DFT results

formula  symmetry  method  volume [Å³/atom]  observed
TaRu2  #194  r2SCAN  15.0  -
In9Ga4BiP12  R3  r2SCAN  24.8  -
Ti6Re2Os3Hg5  #47  r²SCAN+rVV10  17.7  -
MgFe17Hg4Zn4  #83  r2SCAN  13.8  -
Cd3AsCl3  Pm  r²SCAN+rVV10  29.2  Cd3AsCl3 (Pnma): volume 26.93 Å³/atom (diffraction)
Cs3Lu2Sc7Te12  #12  r²SCAN+rVV10  30.9  -
Sn2Nb2O7  #7  r2SCAN  14.4  -
Ta2Nb2W3As2  #139  r2SCAN  17.1  -